First-principles data

Task: estimate the r2SCAN+rVV10 result for NaO4Re [#141].
Answer: volume 14.9 Å³/atom

Task: estimate the r2SCAN meta-GGA result for YRh2Al2 [P4/nmm].
Answer: formation energy -0.97 eV/atom

Task: estimate the r2SCAN+rVV10 result for ZrNbTe2I2 [Imm2].
Answer: volume 30.9 Å³/atom

Task: estimate the r2SCAN+rVV10 result for HfMgRb2S4 [#5].
Answer: total magnetic moment per atom 0.00 μB/atom

Task: estimate the an optimally tuned hybrid (PBE-based) result for Hg3I2Te2 [#155].
Answer: short-range HFX fraction αSR (tuned) 37.2 % and second central moment of the Wannier function used in the tuning procedure 6.37 Å²

Q: What does r2SCAN+U+rVV10 give for Br6MnPo [#5]?
A: The calculated bandgap is 2.77 eV.

Q: What does DD-r2SCANH with spin-orbit coupling give for Pb2Th5O12 [C2/m]?
A: The lowest direct band-to-band transition energy minus band gap in DD-r2SCANH is 0.00 eV.

Q: What does r2SCAN+D4 give for ClI2PS [#62]?
A: The formation energy is -0.31 eV/atom.

Q: What does DD-r2SCANH with spin-orbit coupling give for O4RbScSi [#173]?
A: The lowest direct band-to-band transition energy minus band gap in DD-r2SCANH is 0.05 eV.

Task: estimate the r2SCAN meta-GGA result for Cr2S [#225].
Answer: largest atomic magnetic moment 3.50 μ_B, saturation magnetisation μ_0M_s 0.00 T, abs(P(EF)) 0.0 % and energy change from FM to the most stable non-FM ordering -349 meV per magnetic atom

Q: What does HSEsol give for AuNa2Sb [#63]?
A: The calculated minimum direct energy gap is 0.65 eV, the ρ is 5.97 g/cm^3 and the energy relative to the most stable decomposition products is -51 meV per atom.

Task: estimate the HSEsol result for AgS [#64].
Answer: calculated minimum direct energy gap 2.37 eV, ρ 5.55 g/cm^3 and energy relative to the most stable decomposition products 52 meV per atom

Q: What does DFT (PBE) give for C14 Laves phase Ru2Sm?
A: The volume is 18.4 Å³/atom.
In the lab, Ru2Sm (Fd-3m) shows a volume of 18.15 Å³/atom (diffraction).

Q: What does a test of r2SCAN's magnetic order (no splitting calculated) give for NaCrH4 [P21]?
A: The average altermagnetic splitting ⟨ΔE⟩ from HSE06 is 0.000 eV.

Q: What does r2SCAN+U give for Co3Li4O7 [#1]?
A: The volume is 8.1 Å³/atom.

Task: estimate the r2SCAN meta-GGA result for BaNaNbO6Ti [#160].
Answer: volume 12.7 Å³/atom